First-principles data

We ran DFT-PBE on BaMn2Bi2 (I4/mmm) (fixed BaMn2Sb2 cell) and found that its net moment is 1.43 μB per atom.
We ran EAM (force field) on ordered W0.125Mo0.875 (P2/m) and found that its volume is 15.7 Å³ per atom.
We ran DFT-PBEsol on TaZrSi2 (R-3m) (biaxially strained by +1% in the (0001) plane) and found that its volume is 17.8 Å³ per atom.
When BiSbTe3 (P2_1/m) (biaxially strained by +1% in the (001) plane) is calculated with HSE03, the calculated smallest direct gap is 0.304 eV.
When Ru2GaP (P2_1) (-3% uniaxial deformation along [001]) is calculated with DFT-PBEsol, the energy relative to the unstrained cell is 6.991 meV/atom and the uniaxial stress, positive in tension is -5.412 GPa.
We ran MS2 on InGaPAs (Cm) (remark: doubtful: it includes the strain energy of another functional's geometry) and found that its energy of formation is -0.27 eV per atom.
We ran DFT-PBE on ordered In0.5Ga1.5O3 (R-3) (R-3 atomic arrangement with 12% mixed pairs) (remark: doubtful: it includes the strain energy of another functional's geometry) and found that its energy relative to the R3 order is 2.264 meV/atom.
In the lab, TiO2 (P42/mnm) shows a volume of 10.39 Å³/atom (diffraction). When rutile TiO2 (P4_2/mnm) is calculated with GFN1-xTB (tight binding), the volume is 9.3 Å³ per atom.
When Ag2Bi (R-3m) is calculated with PET-OMAD-S (machine-learned potential) (remark: without LO-TO splitting), the top optical phonon is 153 cm⁻¹.
When NaMnSb (P4/nmm) (+2% uniaxial strain along [110], other dimensions held) is calculated with DFT-PBEsol, the mean distance to the nearest neighbour is 2.864 Å, the shortest distance from Sb to its first shell of neighbours is 2.696 Å and the longest distance from Sb to its first shell of neighbours is 2.696 Å.
When ordered Cd0.5Hg0.5S (P3m1) ((10-10) in-plane biaxial strain of -3.6%, no out-of-plane cell relaxation) is calculated with PET-OMAD-S (machine-learned potential) (remark: without LO-TO splitting), the top optical phonon is 324 cm⁻¹.
When ordered Cd0.6Zn0.4S (R3m) (-2% uniaxial deformation along [11-20]) is calculated with DFT-PBE, the volume is 23.5 Å³ per atom.
When ordered In0.5Ga0.5Sb (P3m1) is calculated with RPBE, the energy of formation is -0.14 eV per atom.
When SiCO4 (P2) (+1.5% biaxial strain in the (001) plane) is calculated with HSE06@PBE, the calculated band gap is 8.49 eV.
When Bi2InGaO6 (P-6m2) is calculated with DFT-PBE, the mean electron mass is 0.37 electron masses.
When IrCo (R-3m) (+1.2% uniaxial strain along [0001]) is calculated with DFT-PBE, the density of states within about 0.4 eV of the Fermi level is 1.271 states/eV per atom and the largest spin moment on one atom is 1.516 μB.
When LiMn2O3 (C2/c) (biaxially strained by +3% in the (100) plane) is calculated with r²SCAN+rVV10 (remark: not the ground state), the volume is 9.6 Å³ per atom.
When ThCr2Si2-type BaPd2As2 ((001) in-plane biaxial strain of +3.6%, no out-of-plane cell relaxation) is calculated with DFT-PBE, the density of states within about 0.2 eV of the Fermi level is 0.458 states/eV per atom.
We ran r²SCAN+SOC on MgPb5Se3Te3 (P3m1) and found that its volume is 39.7 Å³ per atom.
When pre-perovskite PbTiO3 is calculated with DFT-r2SCAN, the calculated smallest direct gap is 2.642 eV.
When LaPt3B (P6/mmm) is calculated with LDA+SOC, the calculated band gap is 0.00 eV.
We ran rev-vdW-DF2 on Sc2GeSb2Se7 (P-3m1) (biaxially strained by +1.5% in the (0001) plane) and found that its mean electron mass is 0.26 electron masses.
When BaSe3 (P-421m) is calculated with PET-OMAD-S (machine-learned potential), the lowest optical phonon at the zone centre (negative if imaginary) is 57.55 cm⁻¹.
When Ru2CoSn (Fm-3m) is calculated with MACE-MPA-0 (machine-learned potential), the lowest optical phonon at the zone centre (negative if imaginary) is 125.2 cm⁻¹.
When an isolated sheet of W2MoS6 (uniaxial strain ε_xx = +4.8%, x ∥ shortest lattice vector) is calculated with Stillinger-Weber (force field), the energy relative to the unstrained cell is 21.41 meV/atom and the uniaxial stress, positive in tension is 4.896 N/m.
We ran PW91 on Hf2WTiO8 (Pm) and found that its net moment is 0.07 μB per atom.
As measured, MgAg (Pm-3m) has a volume of 18.00 Å³/atom (diffraction). When B2 MgAg is calculated with PBE+D3, the volume is 18.7 Å³ per atom.
We ran PBE+D3(BJ) on BiTaS4 (P2/m) and found that its energy of formation is -0.73 eV per atom.
We ran DFT-PBEsol on PtTiN2 (R-3m) and found that its calculated band gap is 0.00 eV.
We ran DFT-r2SCAN on ScInN2 (R-3m) (+1% biaxial strain in the (0001) plane) and found that its calculated band gap is 1.52 eV.
We ran DFT-PBEsol on an isolated sheet of ordered MoSe0.5Te1.5 (uniaxially strained in-plane by +0.5%, normal to a shortest lattice vector) (remark: doubtful) and found that its ionization potential is 4.88 eV.
We ran DFT-r2SCAN on MnVAs2Br2 (Pm) (remark: doubtful: it includes the strain energy of another functional's geometry) and found that its energy of formation is -0.50 eV per atom.